Calculated properties

[r2SCAN] tetragonal LiIrSn4 (I4/mcm): average volume per atom = 20.8 Å³ per atom; vs expt.: volume = 20.21 Å³/atom (diffraction)
[r2SCAN] AlTiNbO6 (P42nm): density ρ = 4.72 g/cm^3, energy relative to competing phases = 36 meV atom⁻¹, cohesive energy (E_coh) = 6.65 eV atom⁻¹
[r2SCAN+DMFT at 600 K with a fixed double counting, paramagnetic] tetragonal BaCr2As2 (I4/mmm), double counting: fixed, bands: r2scan, kelvin: 600: PM-state E_gap (DMFT) = 0.0 eV, max. long-lived local moment m_z (DMFT, PM phase) = 1.46 μ_B, largest DMFT instantaneous on-site magnetic moment (z component) = 2.441 μ_B; vs expt.: BaCr2As2 (I4/mmm): band gap = 0 eV (a metal, no gap)
[r2SCAN] orthorhombic HfTaP (Pnma): average volume per atom = 16.6 Å³ per atom
[r2SCAN] cubic Co3CdN(111) (Pm-3m): E_surf = 1.54 J/m^2
[r2SCAN] hexagonal Sc3PtAl3Si2 (P-62m): total magnetic moment per atom = 0.00 μ_B/atom
[r2SCAN] Sr2Cu2CoO2S2 (I4/mmm), (118) surface (remark: perhaps lowered by a distortion): E_surf = 0.76 J/m^2
[r2SCAN] orthorhombic HfFe6Ga6 (Immm): density ρ = 8.60 g/cm^3, energy relative to competing phases = -34 meV atom⁻¹, cohesive energy (E_coh) = 4.20 eV atom⁻¹, Fermi-level density of states = 0.37 per eV per atom
[DD-r2SCANH with spin-orbit coupling] tetragonal BaAg2GeS4 (I-42m): smallest vertical gap relative to the band gap E_g, both from DD-r2SCANH = 0.28 eV
[r2SCAN] monoclinic Ba2Mg3H10 (C2/m): total magnetic moment per atom = 0.00 μ_B/atom
[r2SCAN] RbYTe2 (P63/mmc): total magnetic moment per atom = 0.00 μ_B/atom
[r2SCAN] cubic Zr3WN4 (Pm-3m): total magnetic moment per atom = 0.06 μ_B/atom